tetragonal Sc3Ir2Zn intermetallic (#123), (101) surface plane, 12.1 Å film
functional: HSE
computed band gap: 0.00 eV

triclinic lanthanum cobalt nitride (LaCoN3) (#2), (100) surface plane, 4.0 Å film
functional: GGA-PBEsol
ionization potential: 3.05 eV

Pb3O4 (Pbam), Pd substituting for Pb (site 1 of 2), 1 in 12
functional: r²SCAN+rVV10
substitution energy: 1.64 eV

L12 AuCu3
functional: HSE
volume: 13.4 Å³ per atom
lab value: volume 13.08 Å³/atom (diffraction)

trigonal GeO6PbTe (#149)
functional: r²SCAN
formation energy: -1.44 eV per atom

rhombohedral Y2Ir3Ga intermetallic (#166)
functional: HSE
density of states within about 0.4 eV of the Fermi level: 0.460 states/eV per atom

AgCu3Al3 (R3m), (11-20) surface, 4.1 Å film
functional: LDA
remark: doubtful: the cells may differ in a second way, such as a distortion that only some of them made, so their differences needn't come from the stated change
density of states within about 0.2 eV of the Fermi level: 0.331 states/eV per atom

tetragonal Cl2I2MgRb2 (#139)
functional: GGA-PBEsol
computed smallest direct gap: 3.531 eV

PtTe (R-3m), Sn substituting for Pt, 25% Sn
functional: optB88-vdW
density of states within about 0.4 eV of the Fermi level: 0.574 states/eV per atom

ZrTaSnSe6 (Cm), sheet, 1 layer
functional: HSE06+D3(BJ)
remark: doubtful
work function: 5.33 eV

orthorhombic GeO2(100) (#62), 9.7 Å film
functional: optB86b-vdW
ionization potential: 7.09 eV

monoclinic barium strontium zinc oxide (Ba2SrZn3O6) (#5)
functional: HSE
computed band gap: 3.91 eV

Y5RuCu4 intermetallic, slab model of the (110) surface, about 7 Å thick
functional: HSE
work function: 3.33 eV

monoclinic FeSeTe (#10), neutral vacant Se site, 24-atom cell
functional: GGA-PBEsol
remark: doubtful: the cell isn't fully relaxed
density of states within about 0.4 eV of the Fermi level: 0.672 states/eV per atom
spin polarisation near the Fermi level: -8.82 %
net spin moment of the cell: 1.573 μB
largest spin moment on one atom: 0.908 μB

SrSnS2F (P4/nmm)
functional: PBEsol+D3(BJ)
density of states within about 0.4 eV of the Fermi level: 0.194 states/eV per atom

orthorhombic Nb2RuPd5 intermetallic (#55), neutral Ru-on-Nb antisite, 32-atom cell, from the pure elements
functional: r²SCAN
formation energy: 2.77 eV

Sn5Ge4Si (Cm), Sb substituting for Sn (site 5 of 5), 4% Sb
functional: GGA-PBEsol
density of states within about 0.4 eV of the Fermi level: 0.148 states/eV per atom

Ir2CuZn (P4mm), (110) surface, 3.8 Å film
functional: GGA-PBEsol
work function: 5.04 eV

triclinic AsGa6In2Se7 (#1), close pair
functional: rVV10
remark: doubtful: the reference from which the result counts may be unsound
interaction energy of the pair (negative for attraction): -0.357 eV

L12 TaRh3 (Pm-3m), (111) surface, 17.8 Å film
functional: r²SCAN
density of states within about 0.2 eV of the Fermi level: 0.700 states/eV per atom

Rh8Pt intermetallic, slab model of the (110) surface, about 11 Å thick ({100} on the underlying cubic axes), with Au for the outermost Rh
functional: HSE
work function: 5.22 eV

orthorhombic BaIn2Ga intermetallic (#38)
functional: r²SCAN+SOC
remark: doubtful
density of states within about 0.2 eV of the Fermi level: 0.387 states/eV per atom

tetragonal potassium thallium chloride (KTlCl4) (#88), (101) surface plane, 12.6 Å film
functional: GGA-PBEsol
surface energy: 0.11 J/m²

trigonal SSe15Ta4Zr4 (#156)
functional: r²SCAN+D3(BJ)
lattice constant a: 7.254 Å
lattice constant c: 12.37 Å